Calculated properties

In the lab, BeCl2 (Ibam) shows a formation enthalpy of -490.8 kJ/mol (orthorhombic, 298 K).
Q: What does r2SCAN+rVV10 give for SiS2-type BeCl2?
A: The energy of formation is -1.7 eV/atom.

Experimentally, Ir2Y (Fd-3m) has a formation enthalpy of -178 kJ/mol, or -0.616 eV per atom (give or take 0.029, by direct-synthesis calorimetry).
Q: What does PBE+D3 give for cubic Laves phase Ir2Y?
A: The energy of formation is -0.8 eV/atom.

As measured, NiCO3 (R-3c) has a formation enthalpy of -664 kJ/mol.
Q: What does r2SCANh give for calcite-type NiCO3?
A: The energy of formation is -1.6 eV/atom.

Q: What does r2SCAN meta-GGA give for Ta2NiBa3O9 in P-3m1?
A: The energy of formation is -3.1 eV/atom.

As measured, Sb2O5 (C2/c) has a formation enthalpy of -232 kcal/mol (298 K).
Q: What does BEEF-vdW give for Sb2O5 in C2/c?
A: The energy of formation is -1.2 eV/atom.

When Cr23C6 (Fm-3m) is measured, the formation enthalpy is -0.13 eV/atom (298 K).
Task: estimate the revPBE result for Cr23C6 in Fm-3m.
Answer: energy of formation -0.1 eV/atom

Task: estimate the RPBE result for spinel Co2ZnO4.
Answer: energy of formation -1.0 eV/atom

Task: estimate the r2SCAN meta-GGA result for sulvanite VCu3S4.
Answer: energy of formation -0.7 eV/atom

Experiment gives MoMnO4 (C2/m) a formation enthalpy of -284.8 kcal/mol (298 K, solution calorimetry).
Q: What does r2SCAN0 give for wolframite-type MoMnO4 in P2/c?
A: The energy of formation is -2.2 eV/atom.

When Mg2Ge (Fm-3m) is measured, the formation enthalpy is -115.2 kJ/mol (cubic, 298 K).
Task: estimate the r2SCAN+rVV10 result for cubic Mg2Ge.
Answer: energy of formation -0.3 eV/atom

Q: What does optB86b-vdW give for NbS2Cl2 in C2/m?
A: The energy of formation is -1.2 eV/atom.

In the lab, MoBr3 (phase not stated) shows a formation enthalpy of -283.7 kJ/mol (298.15 K, equilibrium measurements).
Q: What does revPBE give for MoBr3 in Pmmn (remark: it relaxed far from the starting structure)?
A: The energy of formation is -0.6 eV/atom.

Experiment gives Co2Sc (Fd-3m) a formation enthalpy of -97.5 kJ/mol (give or take 0.022, by direct synthesis calorimetry).
Task: estimate the vdW-DF2 result for cubic Laves phase Co2Sc.
Answer: energy of formation -0.4 eV/atom

Q: What does optB88-vdW give for delafossite InAgO2 in R-3m?
A: The energy of formation is -1.2 eV/atom.

Task: estimate the revPBE result for wurtzite-stannite CdCu2GeS4.
Answer: energy of formation -0.4 eV/atom

As measured, Bi2Te3 (R-3m) has a formation enthalpy of -78.7 kJ/mol (hexagonal, 298 K).
Q: What does HSE06, corrected for spin-orbit coupling give for rhombohedral Bi2Te3 in R-3m?
A: The energy of formation is -0.2 eV/atom.

Experimentally, MgSr2Si2O7 (P-421m) has a formation enthalpy of -921.74 kcal/mol (298 K).
Task: estimate the DFT-LDA result for melilite-type MgSr2Si2O7.
Answer: energy of formation -3.3 eV/atom

Task: estimate the SCAN result for AlB2-type LuB2.
Answer: energy of formation -0.7 eV/atom

When SeO2 (P42/mbc) is measured, the formation enthalpy is -225.4 kJ/mol (298 K).
Task: estimate the optB86b-vdW result for downeyite (SeO2).
Answer: energy of formation -0.8 eV/atom

When Bi2O5Se (Aem2) is measured, the formation enthalpy is -902.5 kJ/mol (298.15 K, determinations scatter widely, none recommended, solution calorimetry).
Task: estimate the r2SCAN+rVV10, corrected for spin-orbit coupling result for α-Bi2O5Se.
Answer: energy of formation -1.1 eV/atom

Q: What does MACE-MPA-0 (a learned potential that was trained on PBE), at its own relaxed structure and not DFT's give for La5Si3 in I4/mcm?
A: The energy of formation is -0.6 eV/atom.

Task: estimate the DFT (PBEsol) result for BaHo2ZnO5 in Pnma.
Answer: energy of formation -3.0 eV/atom

Task: estimate the revPBE result for EuKPSe4 in P21/m.
Answer: energy of formation -1.0 eV/atom

Task: estimate the DFT (PBEsol) result for VCsO3 in Pbcm.
Answer: energy of formation -2.4 eV/atom